DFT results

[PBEsol] TaNbC2 [P321]: volume = 11.9 Å³/atom
[PET-OMat-S (machine-learned potential)] Ga3AlP2SbAs [No. 8], periodic 3/3 multilayer: volume = 23.7 Å³/atom
[PBEsol] Li2InSb [P4/mmm]: volume = 19.8 Å³/atom
[PET-MAD-S 1.6 (machine-learned potential)] ferroelectric lithium niobate: volume = 10.5 Å³/atom; vs experiment: volume = 10.62 Å³/atom (diffraction)
[PET-MAD-S 1.6 (machine-learned potential)] KTaO3 [Amm2]: volume = 12.7 Å³/atom; vs experiment: KTaO3 (Pm-3m): volume = 12.69 Å³/atom (298 K, diffraction)
[PBE] ordered NiGe0.5Si0.5 [No. 25]: volume = 12.6 Å³/atom
[PBE] Au [Fm-3m]: volume = 18.0 Å³/atom; vs experiment: volume = 16.96 Å³/atom (diffraction)
[PBEsol] In2B2N2SbAs [No. 160], periodic 1/1 multilayer: volume = 15.9 Å³/atom
[PBE] As2FeGaO6 [No. 160] (remark: not the ground state): volume = 13.4 Å³/atom
[PBE] LuZr [P-6m2], 1 + 1 superlattice: volume = 25.8 Å³/atom
[PET-OMAD-S+D3(BJ) (machine-learned potential)] Ga2ScAlAs4 [Pm], 1 + 1 superlattice: volume = 23.4 Å³/atom
[PBE] Pb2Sn2S2TeSe [No. 25], periodic 1/1 multilayer: volume = 30.0 Å³/atom
[SevenNet-l3i5 (machine-learned potential)] Mg6O4SeS [No. 164], periodic 1/1 multilayer: volume = 12.9 Å³/atom
[MACE-MPA-0 (machine-learned potential)] PtAu [No. 123], periodic 1/1 multilayer: volume = 16.7 Å³/atom
[PBE] TaNb3C2N2 [No. 25], periodic 1/1 multilayer: volume = 11.0 Å³/atom
[PBE] potassium niobate (KNbO3) [No. 38]: volume = 13.4 Å³/atom; vs experiment: volume = 12.94 Å³/atom (diffraction)